Calculated properties

## MgIn$_2$O$_4$ (Imma, no. 74)
r2SCAN+rVV10 results
remark: without LO-TO splitting
highest phonon wavenumber at q = 0 (without LO–TO splitting): 673 cm^-1

## n = 3 Ruddlesden–Popper Sr$_4$Ti$_3$O$_{10}$
DFT (r2SCAN) results
remark: without LO-TO splitting
highest phonon wavenumber at q = 0 (without LO–TO splitting): 738 cm^-1

## YCrO$_3$ (Pnma, no. 62)
r2SCAN+U results
remark: without LO-TO splitting
highest phonon wavenumber at q = 0 (without LO–TO splitting): 704 cm^-1

## K$_2$CuNbS$_4$ (Fddd, no. 70)
HSEsol results
remark: without LO-TO splitting
highest phonon wavenumber at q = 0 (without LO–TO splitting): 468 cm^-1

## Ag$_2$MgSiS$_4$ (Pc, no. 7)
r2SCANh results
remark: without LO-TO splitting
highest phonon wavenumber at q = 0 (without LO–TO splitting): 528 cm^-1

## MgScAlO4 (Imma)
hybrid DFT (HSE06) results
remark: without LO-TO splitting
highest phonon wavenumber at q = 0 (without LO–TO splitting): 700 cm^-1
experiment: MgScAlO4 (alloy, R-3m): highest zone-centre phonon 840 cm⁻¹ (polarised Raman scattering)

## BaZnO$_2$ (P3$_1$21, no. 152)
PBE0 results
remark: without LO-TO splitting
highest phonon wavenumber at q = 0 (without LO–TO splitting): 631 cm^-1

## BaB$_2$S$_4$ (Cc, no. 9)
r2SCANh results
remark: without LO-TO splitting
highest phonon wavenumber at q = 0 (without LO–TO splitting): 918 cm^-1

## Y$_3$Ga$_5$O$_{12}$ (Ia-3d, no. 230)
r2SCANh results
remark: without LO-TO splitting
highest phonon wavenumber at q = 0 (without LO–TO splitting): 764 cm^-1

## SrSnGeO$_5$ (P-1, no. 2)
DFT (r2SCAN) results
remark: without LO-TO splitting
highest phonon wavenumber at q = 0 (without LO–TO splitting): 828 cm^-1

## Mg$_3$NiO$_4$ (Pm-3m, no. 221)
r2SCAN+U results
remark: without LO-TO splitting
highest phonon wavenumber at q = 0 (without LO–TO splitting): 537 cm^-1

## Aurivillius-phase SrBi$_2$Ta$_2$O$_9$ (Cmc2$_1$, no. 36)
hybrid DFT (HSE06) results
remark: without LO-TO splitting
highest phonon wavenumber at q = 0 (without LO–TO splitting): 930 cm^-1

## CrP$_2$O$_7$ (P2$_1$, no. 4)
DFT (r2SCAN) results
remark: without LO-TO splitting
highest phonon wavenumber at q = 0 (without LO–TO splitting): 1219 cm^-1

## CsSrSiO$_3$(OH) (P2$_1$, no. 4)
r2SCANh results
remark: without LO-TO splitting
highest phonon wavenumber at q = 0 (without LO–TO splitting): 2770 cm^-1

## Ag$_2$BiO$_3$ (Pnn2, no. 34)
DFT (r2SCAN) results
remark: without LO-TO splitting
highest phonon wavenumber at q = 0 (without LO–TO splitting): 508 cm^-1

## Li2MnSiS4 (I-4)
DFT (r2SCAN) results
remark: without LO-TO splitting
highest phonon wavenumber at q = 0 (without LO–TO splitting): 503 cm^-1